Simulation summary

Calculations on wurtzite BeO with PBE (remark: without LO-TO splitting) yield a highest phonon wavenumber at q = 0 (without LO–TO splitting) of 860 1/cm. In experiments on it, the highest zone-centre phonon is 1097 cm⁻¹ (bromellite, Raman). Calculations on orthorhombic KV4O10 (Cmcm) with revPBE+D3 (remark: without LO-TO splitting) yield a highest phonon wavenumber at q = 0 (without LO–TO splitting) of 1045 1/cm. With PET-OMat, harmonic, on a structure that the potential relaxed and DFT didn't, we obtain for sulvanite Cu3VS4 (P-43m) (remark: without LO-TO splitting) a highest phonon wavenumber at q = 0 (without LO–TO splitting) of 437 1/cm. Calculations on zinc-blende CdTe (F-43m) with rVV10 (remark: without LO-TO splitting) yield a highest phonon wavenumber at q = 0 (without LO–TO splitting) of 133 1/cm. When it is measured, the highest zone-centre phonon is 141 cm⁻¹ (Raman scattering). With r2SCAN-L, we obtain for rock-salt NaBr (Fm-3m) (remark: without LO-TO splitting) a highest phonon wavenumber at q = 0 (without LO–TO splitting) of 140 1/cm. Measurements on NaBr (Fm-3m) find a highest zone-centre phonon of 135 cm⁻¹ (film, far-infrared transmission). With RPBE, we obtain for cassiterite (SnO2) (remark: without LO-TO splitting) a highest phonon wavenumber at q = 0 (without LO–TO splitting) of 687 1/cm. In the lab, it shows a highest zone-centre phonon of 781 cm⁻¹ (Raman). Calculations on K3YF6 (P21/c) with PET-OMAD, harmonic, on a structure that the potential relaxed and DFT didn't (remark: without LO-TO splitting) yield a highest phonon wavenumber at q = 0 (without LO–TO splitting) of 452 1/cm. Calculations on monoclinic Ga2S3 with B3LYP (remark: without LO-TO splitting) yield a highest phonon wavenumber at q = 0 (without LO–TO splitting) of 394 1/cm. Experiment gives Ga2S3 (Cc) a highest zone-centre phonon of 411 cm⁻¹ (powder, infrared spectroscopy).